compound  symmetry  system  functional  remark  cell volume per atom [Å³/atom]  lab value
TaBrCl  P3m1, trigonal  -  r2SCAN+D3(BJ)  doubtful: the cells may be in different spin or electronic states, so their differences needn't come from the stated change  21  -
Al4SbBi3  P-43m, cubic  -  HSE12s  -  31  -
LiCuInAlTe4  I-4  -  DFT-PBEsol  -  29  -
Zr3V3C5N  P4/mmm  -  r2SCAN+D3(BJ)  -  11  -
In4Se3S  R3m, rhombohedral  uniaxial strain ε = -1% along [11-20]  r2SCAN+D3(BJ)  -  29  -
Sr2NiCu intermetallic  R3m, rhombohedral  -  MACE-MPA-0 (machine-learned potential)  -  31  -
Pb2Sn2S3Se  Cm, monoclinic  -  DFT (r2SCAN)  -  26  -
PtAu intermetallic  P6_3/mmc, hexagonal  -  EAM (force field)  -  17  -
CaYIr2Rh2  Imm2  -  DFT-PBEsol  -  17  -
Ag2Cu3Zn intermetallic  P4/mmm, tetragonal  -  PET-OMat-S (machine-learned potential)  -  14  -
In4AlSb3P2  Cm, monoclinic  -0.5% equibiaxial strain in (001)  r2SCAN+D4  -  29  -
Hf3MoSi2 (hafnium molybdenum silicide)  P2/m, monoclinic  -  MS0  -  17  -
YScC (yttrium scandium carbide)  P2/m, monoclinic  -  HISS+SOC  -  20  -
Sc2InGaO6 (scandium indium gallium oxide)  P-3m1, trigonal  -  DFT (r2SCAN)  -  12  -
VFe2Si  Fm-3m  at 7.5 GPa  r2SCAN+rVV10  -  11  VFe2Si (Fm-3m) at ambient pressure: volume 11.15 Å³/atom (diffraction)
Au3Sn6BiSb2 (gold tin bismuth antimonide)  C2/m, monoclinic  uniaxial strain ε = +1.5% along [001]  DFT-PBEsol  -  26  -
InB4N3P2  Imm2, orthorhombic  -  PET-MAD-S 1.6 (machine-learned potential)  -  10  -
In5N3As2  R-3m, rhombohedral  -  PET-OMat-S (machine-learned potential)  -  17  -
Zr2Al intermetallic  I4/mcm, tetragonal  uniaxial strain ε = +3% along [100]  EAM (force field)  -  21  -
RhCuTe4 (rhodium copper telluride)  P2/m, monoclinic  -  WC  -  24  -
LuTa2Ge2 (lutetium tantalum germanide)  I4/mmm, tetragonal  -  MACE-MPA-0 (machine-learned potential)  -  19  -
VW intermetallic  Fd-3m, cubic  +0.75% equibiaxial strain in (111)  hybrid DFT (HSE06)  -  14  -
Ti3MoSi2 (titanium molybdenum silicide)  Fmm2, orthorhombic  uniaxial strain ε = +2% along [010]  DFT (LDA)  -  15  -
RuNiSn4 intermetallic  R-3m, rhombohedral  -  BEEF-vdW  -  22  -